Computed values

We ran DFT-HSE06 on Ba5Ga4Se10 (Fmm2) and found that its computed band gap Eg is 2.8 eV.
We ran DFT-r2SCAN on Lu2AsH3 (P-3m1) and found that its density ρ is 9.36 g/cm^3 and its cohesive energy Ec is 4.06 eV atom⁻¹.
When LiYZr2O6 (Pca21) is calculated with DFT-r2SCAN, the V/N is 12 Å^3/atom.
We ran r2SCAN+rVV10 on MnTe (P21/m) and found that its heat of formation is -0.5 eV atom⁻¹. When MnTe (P63/mmc) is measured, the formation enthalpy is -108.7 kJ/mol (powder, 298 K, EMF with liquid electrolyte).
When LiBF4 (R-3) is calculated with r2SCAN+rVV10, the V/N is 10 Å^3/atom. Measurements on LiBF4 (P3121) find a volume of 12.67 Å³/atom (200 K, diffraction).
We ran DFT-r2SCAN on BaMnAs (P4/nmm) and found that its computed band gap Eg is 0.0 eV.
When Li7Pb2 (P-3m1) is calculated with DFT-r2SCAN, the V/N is 18 Å^3/atom. In the lab, Li7Pb2 (P-3m1) shows a volume of 18.66 Å³/atom (diffraction).
When MnSnO3(OH) (Cc) is calculated with r2SCANh, the Eg (r2SCANh) is 2.17 eV.
When SrCaCo4As4 (P4/mmm) is calculated with DFT-r2SCAN, the heat of formation is -0.6 eV atom⁻¹.
We ran DFT-r2SCAN on zinc-blende BeTe and found that its ε_elec from r2SCAN is 6.90. Experiment gives it an electronic permittivity of 6.9.
When Li2Fe3O5 (P1) is calculated with r2SCAN+U, the decomposition energy (negative if stable) is 25 meV atom⁻¹.
When Ni2Al (P6422) is calculated with DFT-r2SCAN, the density ρ is 7.02 g/cm^3, the decomposition energy (negative if stable) is 104 meV atom⁻¹, the cohesive energy Ec is 4.71 eV atom⁻¹ and the density of states at the Fermi level is 0.58 per eV per atom.
When Tl3ScF6 (Imm2) is calculated with DFT-HSE06, the computed Eg^dir is 4.00 eV.
When La8CoO (P-3m1) is calculated with DFT-r2SCAN, the heat of formation is -0.6 eV atom⁻¹.
When cubic BaFeO3 (Pm-3m) is calculated with DFT-PBE, the density ρ is 6.50 g/cm^3, the decomposition energy (negative if stable) is 113 meV atom⁻¹, the cohesive energy Ec is 5.14 eV atom⁻¹ and the density of states at the Fermi level is 0.23 per eV per atom. In experiments on BaFeO3 (perovskite type), the density is 6.303 g/cm³ (X-ray cell volume).
When Rb2PtCl4F2 (I4/mmm) is calculated with r2SCAN+rVV10, the heat of formation is -1.8 eV atom⁻¹.